Calculations on Pb2Si11C [Imm2] with r2SCAN meta-GGA yield a density ρ of 4.214 g/cc, a mean nearest-neighbour distance of 2.330 angstrom, a lattice constant a of 3.812 angstrom, a b-axis lattice constant of 3.871 angstrom, a unit-cell parameter c of 39.27 angstrom and a Pb-site bond length averaged over the 4 nearest neighbours of 2.602 angstrom.
With r2SCAN meta-GGA, we obtain for Au8In2Bi [P-1] (+0.8% equibiaxial strain in (100)) a lattice constant a of 5.158 angstrom, a b-axis lattice constant of 5.766 angstrom, a unit-cell parameter c of 8.081 angstrom, a density ρ of 14.99 g/cc, a mean nearest-neighbour distance of 2.862 angstrom and a shortest Au–neighbor distance in the first coordination shell of 2.774 angstrom.
With DFT (PBEsol), we obtain for Ta5Cr3 [P4/mmm] an electronic DOS in a window of about ±0.2 eV centered on the Fermi energy of 1.128 states/eV per atom, a Hill-averaged shear modulus GH of 51.63 GPa, a modulus of elasticity (Hill average) of 143.9 GPa, an elastic tensor component C11 of 357.8 GPa, an elastic tensor component C12 of 154.9 GPa and an elastic tensor component C13 of 165.3 GPa.
Calculations on In2Ga2BAs5 [R3m] (-4.5% (0001) biaxial strain, out-of-plane dimension fixed) with r2SCAN meta-GGA yield a mean nearest-neighbour distance of 2.326 angstrom, a shortest As–neighbor distance in the first coordination shell of 2.033 angstrom and a longest As bond length in the first coordination shell of 2.582 angstrom.
Calculations on lutetium bismuthide (LuBi) [Pm-3m] with rMS-RPBEl yield an electronic DOS in a window of about ±0.2 eV centered on the Fermi energy of 0.865 states/eV per atom.
With HISS, we obtain for FeCoRuGe [P3m1] (P3m1 order with 67% unlike pairs) a total magnetic moment per atom of 1.25 μ_B/atom. In the lab, FeCoRuGe (F-43m) shows a saturation moment per atom of 1.25 μB (5 K, isothermal magnetisation).
Calculations on silver tetrachloroaurate (AgAuCl4) [C2/m] (uniaxial strain ∥ [001]: +4.5%) with GW (G₀W₀@PBE) yield a theoretical smallest direct gap of 2.946 eV.
With PET-MAD-S 1.6 (machine-learned potential), we obtain for InSc2Al4N7 [R3m] (+2% equibiaxial strain in (0001)) a V/N of 12.6 A^3/atom.
Calculations on Au2GeSe3 [Cmc21] (+0.75% equibiaxial strain in (100)) with HSE06+D3(BJ) yield a theoretical bandgap of 1.55 eV.
Calculations on RuAgCo2Al4 [I4/mmm] with HSE12s yield an elastic tensor component C33 of 273.6 GPa, an elastic tensor component C44 of 113.8 GPa, a polycrystalline Poisson's ratio ν (Hill average) of 0.244, a longitudinal wave speed cL in a polycrystal of 6.817 km s⁻¹, a transverse wave speed cT in a polycrystalline solid of 3.965 km s⁻¹ and a ΘD (elastic) of 562.1 K.
Calculations on 2H-tantalum(IV) sulfide [P63/mmc] with HISS+SOC (remark: doubtful: it includes the strain energy of another functional's geometry) yield a total energy with respect to the P42/mnm structure of -195.9 meV atom⁻¹.
Calculations on NaScRuH6 [F-43m] with HSE06 hybrid DFT yield a theoretical smallest direct gap of 4.012 eV.
With r2SCAN meta-GGA, we obtain for Sr3SnS [Pm-3m] a V/N of 35.9 A^3/atom.
With r2SCAN meta-GGA, we obtain for MoN [Pnma] (-1.6% uniaxial strain along [001]) an electronic DOS in a window of about ±0.2 eV centered on the Fermi energy of 0.371 states/eV per atom, an E_strained − E_unstrained of 3.556 meV atom⁻¹ and a uniaxial tensile stress (negative in compression) of -7.038 GPa.
Calculations on Mg4Be3S6Se [R3m] with r2SCAN meta-GGA yield an orientationally averaged effective hole mass (harmonic average) of 0.673 mₑ.
With HSE06 hybrid DFT, we obtain for Cs3RhClF5 [Cm] (using the Rb3RhClF5 cell parameters) (remark: doubtful) an effective mass of electrons of 2.96 mₑ.
Calculations on HfNF [R-3m] with r2SCAN+D3(BJ) (remark: without LO-TO splitting) yield a maximum zone-center phonon frequency (no LO-TO splitting) of 628 cm^-1.
Calculations on magnesium orthogermanate (Mg2GeO4) [Fd-3m] with DFT-LDA (remark: doubtful: it includes the strain energy of another functional's geometry) yield an E_f of -2.67 eV per atom.
With DFT (PBEsol), we obtain for Mn2FeSi [P4/mmm] an electronic DOS in a window of about ±0.2 eV centered on the Fermi energy of 0.708 states/eV per atom, a mean Fermi velocity ⟨vF⟩ of 2.403 10⁵ m/s, a near-EF spin polarization of 22.23 %, a largest atomic spin magnetic moment of 1.909 Bohr magnetons, a magneto-crystalline anisotropy energy per atom (positive values indicate an easy axis) of 0.034 meV atom⁻¹ and a volumetric magnetocrystalline anisotropy Kmc (positive for easy axis, negative for easy plane) of 0.486 MJ/m³.
With r2SCAN+rVV10, we obtain for La2PbI2 [R-3m] (-0.5% biaxial strain in the (001) plane) an orientationally averaged effective hole mass (harmonic average) of 0.626 mₑ, an E_strained − E_unstrained of 0.421 meV atom⁻¹ and a ⟨σ∥⟩ (tension positive) of -0.225 GPa.
Calculations on Sc3CoGa3Ge2 [P-62m] with WC yield an electronic DOS in a window of about ±0.2 eV centered on the Fermi energy of 0.317 states/eV per atom.
Calculations on CdMoF6 [R-3] with DFT (PBEsol) (remark: doubtful: the gap is so narrow that the bands may be crossed or inverted) yield a theoretical bandgap of 0.02 eV.
With SOGGA, we obtain for MoPt5Cu4 [P4/mmm] (-1% equibiaxial strain in (001)) an electronic DOS in a window of about ±0.2 eV centered on the Fermi energy of 0.798 states/eV per atom.
Calculations on BeZn2Se2Te [P3m1] (+2.25% (10-10) biaxial strain, out-of-plane dimension fixed) with GLLB-SC yield a theoretical smallest direct gap of 0.965 eV.